When Si0.5Ge0.5 (alloy, amorphous) is measured, the optical gap is 1.45 eV (film, hydrogenated a-Si,Ge:H, about 50 at.% Ge, glow discharge, Tauc plot).
Task: estimate the PBE0@PBE result for Si_Ge⁰ in orthorhombic SiGe [Pmma] (under -1.2% of biaxial strain in the (100) plane ({110} on the underlying cubic axes), 32-atom cell).
Answer: calculated largest gap near E_F 1.488 eV and calculated electronic gap between occupied and empty levels 1.488 eV

Task: estimate the PBE0@PBE result for rhombohedral InGa₃P₄ [R3m].
Answer: calculated largest gap near E_F 2.352 eV and calculated electronic gap between occupied and empty levels 2.352 eV

Q: What does DFT (PBE) give for N substituting for O (site 1 of 4) in Lu2TaNbO8 [P2] (1 in 16)?
A: The calculated largest gap near E_F is 2.296 eV and the calculated electronic gap between occupied and empty levels is 0.705 eV.

In the lab, Ga0.75Al0.25As (alloy, F-43m) shows a band gap of 1.81 eV (film, 300 K, direct, reflectivity).
Task: estimate the DFT (PBEsol) result for Ge_Al in orthorhombic Ga₃AlAs₄ [Amm2] (25% Ge).
Answer: calculated largest gap near E_F 0.424 eV and calculated electronic gap between occupied and empty levels 0.000 eV

Q: What does DFT (r2SCAN) give for Ga substituting for Zn in perovskite KZnF3 [Pm-3m] (25% Ga) (remark: doubtful: the moment doesn't fit the electron count, so bands are partly filled on this k-mesh)?
A: The calculated largest gap near E_F is 3.254 eV and the calculated electronic gap between occupied and empty levels is 0.000 eV.

Task: estimate the SCAN result for Sn_In in CuAu-I InAlAs₂ (25% Sn).
Answer: calculated largest gap near E_F 0.293 eV and calculated electronic gap between occupied and empty levels 0.000 eV

Q: What does hybrid DFT (HSE06) give for trigonal Al₂PAs [P3m1]?
A: The calculated largest gap near E_F is 2.017 eV and the calculated electronic gap between occupied and empty levels is 2.017 eV.

In experiments on undoped ZrO2 (phase not stated), the band gap is 5.7 eV (approximate).
Q: What does DFT (r2SCAN) give for v_O⁰ (4-fold site) in orthorhombic ZrO₂ [Pca2₁] (24-atom cell)?
A: The calculated largest gap near E_F is 2.476 eV and the calculated electronic gap between occupied and empty levels is 1.353 eV.

As measured, undoped Si3N4 (cubic spinel, Fd-3m) has a band gap of 4.8 eV (powder, soft X-ray absorption and emission spectroscopy).
Q: What does DFT (PBE) give for Ce_Si in beta-Si₃N₄ (1 in 12)?
A: The calculated largest gap near E_F is 1.071 eV and the calculated electronic gap between occupied and empty levels is 1.071 eV.

Task: estimate the HSE03 result for v_Sc⁰ (site 2 of 3) in monoclinic ScInN₂ [Pm] (24-atom cell).
Answer: calculated largest gap near E_F 1.138 eV, calculated electronic gap between occupied and empty levels 0.000 eV, net μ_spin per cell 2.999 Bohr magnetons and largest local spin magnetic moment μ_spin 0.366 Bohr magnetons

Experiment gives undoped SbSBr (Pnma) a band gap of 2.2 eV.
Task: estimate the DFT-LDA result for v_Br⁰ in orthorhombic SbSBr [Pnma] (24-atom cell).
Answer: calculated largest gap near E_F 0.902 eV and calculated electronic gap between occupied and empty levels 0.000 eV

Task: estimate the DFT (PBE) result for rhombohedral LaSc₂RuO₆ [R3].
Answer: calculated largest gap near E_F 1.802 eV and calculated electronic gap between occupied and empty levels 0.000 eV

Task: estimate the DFT (PBE) result for orthorhombic TaNbO₅ [Pmc2₁].
Answer: calculated largest gap near E_F 1.753 eV and calculated electronic gap between occupied and empty levels 1.753 eV

Task: estimate the PBE+D3 result for Hᵢ⁰ in rhombohedral Ga₂AlInO₆ [R3] (40-atom cell).
Answer: calculated largest gap near E_F 2.525 eV and calculated electronic gap between occupied and empty levels 0.000 eV

Task: estimate the PBE+D3(BJ) result for W2Mo2Se7Te [P3m1].
Answer: calculated largest gap near E_F 0.613 eV and calculated electronic gap between occupied and empty levels 0.613 eV

Experimentally, NaInO2 (R-3m) has a band gap of 3.9 eV (rhombohedral delafossite, powder, diffuse reflectance spectroscopy).
Q: What does DFT (PBEsol) give for NaInO2 [R-3m]?
A: The calculated largest gap near E_F is 2.021 eV and the calculated electronic gap between occupied and empty levels is 2.021 eV.

Task: estimate the hybrid DFT (HSE06) result for v_Ti⁰ in tetragonal Ba₂PbTiO₆ [P4mm] (40-atom cell) (remark: doubtful).
Answer: calculated largest gap near E_F 0.853 eV

Experiment gives undoped Si (cubic, Fd-3m) a band gap of 1.12 eV (298 K).
Task: estimate the RPBE result for C_Si in Si-I (1 in 32).
Answer: calculated largest gap near E_F 0.583 eV and calculated electronic gap between occupied and empty levels 0.583 eV

Measurements on SrO (Fm-3m) find a band gap of 5.8 eV.
Task: estimate the PBE0@PBE result for rock salt SrO.
Answer: calculated largest gap near E_F 5.755 eV and calculated electronic gap between occupied and empty levels 5.755 eV

In experiments on Al0.5In0.5P (alloy, F-43m), the smallest direct gap is 2.61 eV (film, 6e+17 carriers per cm³, p-type cladding layer in laser structure, photoreflectance).
Q: What does DFT (PBEsol) give for v_P⁰ in tetragonal InAlP₂ [P4̄m2] (32-atom cell) (remark: doubtful: the moment doesn't fit the electron count, so bands are partly filled on this k-mesh)?
A: The calculated largest gap near E_F is 1.035 eV and the calculated electronic gap between occupied and empty levels is 0.000 eV.

Q: What does DFT-LDA give for S_Mo⁰ in a sheet of MoS₂ (under +1.5% of biaxial strain in its plane, 36-atom cell)?
A: The calculated largest gap near E_F is 0.565 eV and the calculated electronic gap between occupied and empty levels is 0.565 eV.

Task: estimate the hybrid DFT (HSE06) result for Cu substituting for Zn in Mg3ZnO4 [Pm-3m] (1 in 4).
Answer: calculated largest gap near E_F 1.974 eV and calculated electronic gap between occupied and empty levels 0.666 eV

Task: estimate the PBE0@PBE result for Pd_Pt in tetragonal K₂PtCl₄ [P4/mmm] (1 in 4).
Answer: calculated largest gap near E_F 3.656 eV and calculated electronic gap between occupied and empty levels 3.656 eV

Q: What does DFT-LDA give for monoclinic YScSiO₅ [C2]?
A: The calculated largest gap near E_F is 4.481 eV and the calculated electronic gap between occupied and empty levels is 4.481 eV.

Q: What does PBE+D3(BJ) give for v_Se⁰ (site 3 of 3) in trigonal WMoSe₃Te [P3m1] (24-atom cell)?
A: The calculated largest gap near E_F is 0.440 eV and the calculated electronic gap between occupied and empty levels is 0.440 eV.

Q: What does mBJ give for hexagonal Na₂Be₃S₄ [P6̄m2]?
A: The calculated largest gap near E_F is 4.106 eV and the calculated electronic gap between occupied and empty levels is 4.106 eV.

Q: What does HSE06@PBE give for monoclinic Cs₂SnSe₃ [C2/m]?
A: The calculated largest gap near E_F is 2.726 eV and the calculated electronic gap between occupied and empty levels is 2.726 eV.

Task: estimate the PBEsol0 result for Sc_Zr (site 1 of 2) in monoclinic HfZr₂GeO₈ [Pm] (1 in 4).
Answer: calculated largest gap near E_F 4.865 eV, calculated electronic gap between occupied and empty levels 1.320 eV, net μ_spin per cell 1 Bohr magnetons and largest local spin magnetic moment μ_spin 0.535 Bohr magnetons

Task: estimate the DFT-LDA result for Sb substituting for Zr in HfZrS4 [P-3m1] (1 in 4) (remark: doubtful: the moment doesn't fit the electron count, so bands are partly filled on this k-mesh).
Answer: calculated largest gap near E_F 0.341 eV and calculated electronic gap between occupied and empty levels 0.000 eV

Measurements on MgTe (F-43m) find a band gap of 3.5 eV (quoted in the Experimental column of Table 1).
Q: What does HSE06@PBE give for MgTe [F-43m]?
A: The calculated largest gap near E_F is 3.364 eV and the calculated electronic gap between occupied and empty levels is 3.364 eV.

Q: What does DFT (PBE) give for La_Ba in tetragonal Ba₂LiInO₄ [P4/mmm] (12.5% La)?
A: The calculated largest gap near E_F is 1.327 eV and the calculated electronic gap between occupied and empty levels is 0.000 eV.

As measured, HfTiO4 (orthorhombic, Pbcn) has an optical gap of 3.42 eV (film, as deposited, indirect allowed transition, XPS Hf:Ti 0.48:0.52, optical absorption).
Task: estimate the B3LYP result for tetragonal HfTiO₄ [I4̄m2].
Answer: calculated largest gap near E_F 4.025 eV and calculated electronic gap between occupied and empty levels 4.025 eV